Simulation summary

With GGA-PBEsol, we obtain for SSc2Si (space group R-3m) a ΔH_f of -1.35 eV atom⁻¹.

With GGA-PBEsol, we obtain for AgAuMg2 (space group Fm-3m) a ΔH_f of -0.44 eV atom⁻¹.

With PET-OMat-S (machine-learned potential), we obtain for wurtzite MgSe ((10-10) biaxial strain, ε = -1.5%) a lowest q = 0 optical phonon frequency ν_opt (minus sign if imaginary) of 56.59 cm-1.

Calculations on GaO3Sc (space group Pcca) with r²SCAN yield a hole effective mass (harmonic mean over directions) of 0.875 mₑ.

Calculations on Co2CuMnN (space group P4/mmm) with r²SCAN (remark: without LO-TO splitting) yield a highest Γ-point phonon frequency of 709 cm-1.

With HSE, we obtain for MgRh2ZnZr2 (space group Imma) a N(E) within ~0.4 eV of E_F of 0.453 states/eV per atom and a MgZrRh–ZnZrRh mixing energy (P4/nmm endmembers as reference) of 1.452 meV per atom.

Calculations on AsFMgO4Sr (space group C2/c) (in the CaMgAsO4F lattice) with B1WC yield a calculated E_g of 6.19 eV.

Calculations on Sc2InGaN4 (space group Pm) with AM05 yield a calculated smallest direct gap of 1.670 eV.

Calculations on FeAl (space group Imma) (+3% biaxial strain in the (001) plane) with r2SCAN+rVV10 yield a N(E) within ~0.2 eV of E_F of 0.524 states/eV per atom, an average electron speed at the Fermi level of 4.157 10⁵ m/s, a spin polarisation of the electronic states near the Fermi level of -51.80 %, a highest spin magnetic moment among all atomic sites of 2.498 μB, a strain-induced change in total energy of 19.25 meV per atom and a mean in-plane normal stress in the tension-positive convention of 7.675 GPa. In the lab, unstrained FeAl (Pm-3m) shows an ordered moment of 0 μB (for Fe).

Calculations on Al2Cu3O6Sc (space group C2/m) with r²SCAN yield a V/N of 10.8 Å3/atom.

Calculations on ZrNiCuZn (space group F-43m) with PET-OMat-S (machine-learned potential) yield a lowest q = 0 optical phonon frequency ν_opt (minus sign if imaginary) of 108.0 cm-1.

With SevenNet-0 (machine-learned potential), we obtain for La4O4TeS (space group Cmmm) a G_H of 19.44 GPa, a VRH-averaged elastic modulus E of 53.35 GPa, a Poisson's ratio ν_H in the Hill approximation of 0.372, a v_L (polycrystal) of 3.967 km s⁻¹, a transverse sound velocity v_t of the polycrystalline aggregate of 1.790 km s⁻¹ and a Debye temperature (elastic) of 216.7 K.

With HSE, we obtain for 4H hexagonal Ag (uniaxially strained by +1.2% along [11-20]) (remark: without LO-TO splitting) a highest Γ-point phonon frequency of 151 cm-1.

Calculations on At3Tl2 (space group I4_1/amd) with GGA-PBEsol (remark: doubtful: the k-mesh, or the interpolation on it, may be too coarse) yield a N(E) within ~0.2 eV of E_F of 0.126 states/eV per atom.

Calculations on AlTaW4 (space group Cmmm) with MS-B86bl yield a V/N of 16.0 Å3/atom.

With r²SCAN, we obtain for Cu (space group Fm-3m) a N(E) within ~0.2 eV of E_F of 0.286 states/eV per atom, an average electron speed at the Fermi level of 11.39 10⁵ m/s, an orientationally averaged unscreened plasma frequency of 9.257 eV and a mean ρ_0 × λ over crystal directions of 6.578 10⁻¹⁶ Ω m². Experiment gives it a plasma energy of 9.3 eV (bulk, Drude parameter).

With GGA-PBEsol, we obtain for AsIn4N3 (space group P3m1) (uniaxially strained by -3.6% along [0001]) a lowest q = 0 optical phonon frequency ν_opt (minus sign if imaginary) of 28.93 cm-1.

Calculations on Al2Cu (space group Cmcm) (in the RhAl2 lattice) with r²SCAN yield a N(E) within ~0.2 eV of E_F of 0.359 states/eV per atom, an orientationally averaged unscreened plasma frequency of 9.792 eV and a mean ρ_0 × λ over crystal directions of 6.426 10⁻¹⁶ Ω m².

With LAK, we obtain for B2NP (space group I-42d) (pressurized to 1.5 GPa) a V/N of 8.7 Å3/atom.

With HSE, we obtain for Hf3Ru2Ni (space group P4/mmm) a N(E) within ~0.2 eV of E_F of 0.510 states/eV per atom.

Calculations on Co2MnMo (space group P4/mmm) with AM05 yield a calculated E_g of 0.00 eV.

Calculations on BrClH2K4 (space group P2/m) (pressurized to 2 GPa) with HSE yield a calculated E_g of 4.99 eV.

With GGA-PBEsol, we obtain for CGe13 (space group I-4m2) ((001) biaxial strain, ε = -2%) (remark: without LO-TO splitting) a highest Γ-point phonon frequency of 472 cm-1.

Calculations on EuZnSi (space group P63/mmc) with HISS yield a calculated E_g of 0.00 eV.